DFT-r2SCAN gives an A15 OsNb3(111) slab in Pm-3n a γ_surf of 2.89 J/m2.
In the lab, MoO3 (Pnma) shows a band gap of 2.8 eV (powder, diffuse reflectance). In the lab, MoO3 (orthorhombic alpha-MoO3, Pnma) shows a smallest direct gap of 3.2 eV (nanostructure, diffuse reflectance spectroscopy). DFT-HSE06 gives MoO3-II in P21/m a theoretical minimum direct band gap of 4.23 eV and a bandgap calculated with spin–orbit coupling (SOC) of 3.29 eV.
the study of adsorption in BEEF-vdW (on RPBE's structures) gives a FeScGe(11-21) slab in P-62m a standard deviation of the hydrogen adsorption energy over the BEEF-vdW ensemble of 0.08 eV, a standard deviation of the nitrogen adsorption energy over the BEEF-vdW ensemble of 0.30 eV and a σ_BEEF-vdW(ΔE_ads(H) − ΔE_ads(N)) of 0.24 eV.
DFT-r2SCAN predicts that a SnPd5Si(112) slab in P4/mmm has an E_vac − EF of 4.76 eV.
r²SCAN+rVV10 predicts that Y4InTe3 in Pm-3m has an atomic volume of 29.1 Å^3/atom.
DFT-PBEsol gives Ag2Lu in I4/mmm a mean surface energy of the equilibrium morphology of 1.346 J/m2, a relative area of the most exposed facet family in the Wulff construction of 31 %, a flatness of the equilibrium crystal shape of 1, an elongation ratio of the Wulff shape of 1.13, a particle sphericity from the Wulff construction of 0.94 and a 5 nm particle formation energy of -0.133 eV per atom.
DFT-r2SCAN predicts that a BeZn7Hg8S16(13-4) slab in P1 has a γ_surf of 0.28 J/m2.
OFR2 gives Ti2V2Ru in I4/mmm a crystal density of 6.96 g cm⁻³ and a density of states at the Fermi energy of 1.23 per eV per atom.
HSE06 with spin-orbit coupling where it matters, at 300 K predicts that GaCu2BSe4 in I-4 has a density of states effective mass of holes calculated with the HSE06 hybrid functional of 0.75 m_0.
In the lab, SnSe (Pnma) shows an electronic permittivity of 16 (single crystal, along c, 295 K, far-infrared reflectance). DFT-r2SCAN predicts that α-SnSe in Pnma has an electronic contribution to the dielectric constant from r2SCAN of 14.98.
DFT-r2SCAN predicts that CdBa2P2 in Cmc21 has a crystal density of 4.84 g cm⁻³, a decomposition energy (negative if stable) of -54 meV per atom and an atomization energy per atom of 3.47 eV per atom.
r²SCAN+rVV10 predicts that GaCdCa in Pnma has a net magnetization of 0.00 Bohr magnetons per atom.